According to SevenNet-l3i5 (machine-learned potential), Y2HfNiCu2Al3 (Amm2) (remark: without LO-TO splitting) has a top optical phonon of 318 cm⁻¹. According to r2SCAN+D4, CdPO2Cl (P2_1/m) (remark: without LO-TO splitting) has a top optical phonon of 845 cm⁻¹. According to PET-OMat-S+D3(BJ) (machine-learned potential), chalcostibite copper antimony disulfide ((001) in-plane biaxial strain of -0.8%) (remark: without LO-TO splitting) has a top optical phonon of 355 cm⁻¹. When CuSbS2 (orthorhombic chalcostibite, Pnma) is measured, the highest zone-centre phonon is 332 cm⁻¹ (film, Raman spectroscopy). At the PET-OMat-S (machine-learned potential) level, Mg4SnS4Te (R3m) (remark: without LO-TO splitting) shows a top optical phonon of 340 cm⁻¹. At the PET-MAD-S 1.6 (machine-learned potential) level, Ta2W4Nb (R-3m) (remark: without LO-TO splitting) shows a top optical phonon of 196 cm⁻¹. According to PBEsol+D3(BJ), InAlO3 (R3m) (remark: without LO-TO splitting) has a top optical phonon of 663 cm⁻¹. According to DFT (PBEsol), gamma-copper(I) bromide (F-43m) (remark: without LO-TO splitting) has a top optical phonon of 145 cm⁻¹. When CuBr (F-43m) is measured, the highest zone-centre phonon is 135 cm⁻¹ (77 K, inelastic neutron scattering). At the DFT (PBEsol) level, TiIr6Rh (Fm-3m) (remark: without LO-TO splitting) shows a top optical phonon of 219 cm⁻¹. At the DFT-LDA level, MgInBi (F-43m) (remark: without LO-TO splitting) shows a top optical phonon of 201 cm⁻¹. According to r2SCAN meta-GGA, La2NiP2 (I4/mmm) ((100) in-plane biaxial strain of -1.5%) (remark: without LO-TO splitting) has a top optical phonon of 432 cm⁻¹. According to DFT (PBEsol), In3GaAs4 (P-4m2) (remark: without LO-TO splitting) has a top optical phonon of 241 cm⁻¹. According to DFT (PBEsol), barium zirconate (BaZrO3) (I4/mcm) (+3% [110]/[001] shear strain) (remark: without LO-TO splitting) has a top optical phonon of 786 cm⁻¹. Measurements on unstrained BaZrO3 (cubic perovskite, Pm-3m) find a highest zone-centre phonon of 520 cm⁻¹ (ceramic, IR spectroscopy). At the r2SCAN meta-GGA level, AlScN2 (C2/m) ((100) in-plane biaxial strain of +3%) (remark: without LO-TO splitting) shows a top optical phonon of 739 cm⁻¹. At the DFT (PBEsol) level, blue gold (AuIn2) (under biaxial strain of +1% in the (110) plane, other dimensions fixed) (remark: without LO-TO splitting) shows a top optical phonon of 115 cm⁻¹. According to DFT (PBEsol), HgCd4SSe4 (Imm2) (remark: without LO-TO splitting) has a top optical phonon of 251 cm⁻¹. At the HSE06 hybrid DFT level, RuRh2Ga3 (P4/mmm) (remark: without LO-TO splitting) shows a top optical phonon of 267 cm⁻¹. According to r2SCAN meta-GGA, Mg2Hg2ZnS5 (R3m) ((11-20) in-plane biaxial strain of -1.5%) (remark: without LO-TO splitting) has a top optical phonon of 401 cm⁻¹. According to PET-MAD-S 1.6 (machine-learned potential), In2Ga3P4Sb (R3m) ((0001) in-plane biaxial strain of -0.8%) (remark: without LO-TO splitting) has a top optical phonon of 377 cm⁻¹. At the DFT (PBEsol) level, HfW2TiO8 (Cmmm) (remark: without LO-TO splitting) shows a top optical phonon of 778 cm⁻¹. At the DFT (PBEsol) level, orthorhombic copper zinc silicon sulfide (uniaxial strain ε = +1.5% along [001]) (remark: without LO-TO splitting) shows a top optical phonon of 508 cm⁻¹. At the DFT (PBEsol) level, Ba3Sn2O7 (Cmmm) ((001) in-plane biaxial strain of +2%) (remark: without LO-TO splitting) shows a top optical phonon of 688 cm⁻¹. At the DFT (PBEsol) level, V3GaO8 (Cm) (remark: without LO-TO splitting) shows a top optical phonon of 928 cm⁻¹. According to CHGNet 0.3.0 (machine-learned potential), Fe5NiGa2 (I4/mmm) ((100) in-plane biaxial strain of -3%) (remark: without LO-TO splitting) has a top optical phonon of 242 cm⁻¹. At the HSE06 hybrid DFT level, Lu2RhNi (P4/mmm) (remark: without LO-TO splitting) shows a top optical phonon of 156 cm⁻¹.